First-principles data

At the PET-OMAD-S (machine-learned potential) level, Al₂GaP₂As (#119) (remark: without LO-TO splitting) shows a highest Γ-point phonon frequency of 430 1/cm.
At the r2SCAN+D3(BJ) level, P₂S₃ (#62) shows an atomic volume of 20 Å^3/atom.
At the PBEsol level, PtTi₄ (#166) shows a ΔE_f of -0.5 eV/atom.
According to PET-OMAD-S (machine-learned potential), Zn₄Sb₂IBr (#82) has a frequency of the lowest Γ-point optical mode (negative values denote imaginary frequencies) of 33.97 1/cm.
According to MACE-MPA-0 (machine-learned potential), SnNiAg₂ (#123) (remark: without LO-TO splitting) has a highest Γ-point phonon frequency of 160 1/cm.
According to r2SCAN+D3(BJ), WSTe (#160) (+1% biaxial strain in the (0001) plane) has a ΔE vs. the undeformed cell of 2.905 meV/atom and an average in-plane stress (σ_xx + σ_yy)/2 (tensile > 0) of 2.121 GPa.
At the optPBE-vdW level, SrCaAg2 (Fm-3m) shows an atomic volume of 28 Å^3/atom.
At the MACE-MPA-0 (machine-learned potential) level, SnNi (#194) shows a ΔE_f of -0.2 eV/atom. When SnNi (phase not stated) is measured, the formation enthalpy is -62.7 kJ/mol, or -0.325 eV/atom (298 K).
According to mBEEF, SnIrMnTi (#216) has an atomic volume of 15 Å^3/atom.
At the PET-MAD-S 1.6 (machine-learned potential) level, Ga₂CuAsSe₂ (#119) shows a ΔE_f of -0.5 eV/atom.
According to optB88-vdW, SiO₂ (#164) has an atomic volume of 9 Å^3/atom. In the lab, SiO2 (P3221) shows a volume of 12.54 Å³/atom (diffraction).
According to r2SCAN0, In5AlNP5 (Cm) has an atomic volume of 23 Å^3/atom.
At the LDA (VWN) level, ZnLiKSe₂ (#119) shows a calculated minimum vertical band gap of 1.672 eV.
At the HSE06 level, Ga₂InRuMg₂ (#12) shows a bulk elastic modulus of 90 GPa.
At the r2SCAN level, BiPtTe (#31) (on the lattice of PtSbTe) shows a frequency of the lowest Γ-point optical mode (negative values denote imaginary frequencies) of 54.34 1/cm.
At the r2SCAN level, Zn₂InTi₃ (#123) shows an electrical resistivity at 300 K of 35 μΩ cm.
At the PET-OMat-S (machine-learned potential) level, Zr₄CN₃ (#139) shows a polycrystalline shear modulus in the Voigt-Reuss-Hill approximation of 147.5 GPa, a polycrystalline Young's modulus (Hill) of 365.9 GPa, a C11 of 486.5 GPa, a C12 of 111.7 GPa, a C13 of 111.4 GPa and a C33 of 470.7 GPa.
At the TPSSh level, RbCsGeCl₄ (#107) (+2% uniaxial strain along [110], other dimensions held) shows a ΔE vs. the undeformed cell of -0.409 meV/atom and a uniaxial stress (tension positive) of 0.583 GPa.
At the mBJ level, Pt₂HfO₆ (#162) (remark: doubtful) shows an average electron effective mass of 0.78 mₑ.
According to r2SCAN, KCu2As2 (I4/mmm) has a ρ_0 × λ (∥ c) of 18.83 10⁻¹⁶ Ω m².
According to AFQMC, Li₄OBr₂ (#139) has an E_coh per atom of 3.616 eV/atom.
According to PET-MAD-S 1.6 (machine-learned potential), CdBeSSe (#26) has a bulk elastic modulus of 68 GPa.
According to AM05, MoWHfTa (#216) has an electronic density of states near the Fermi level (within about 0.2 eV) of 1.112 states/eV per atom and an average v_F of 5.688 10⁵ m/s.
According to PBEsol, La₂Mg₃Ca (#123) has an electrical resistivity at 300 K of 63 μΩ cm.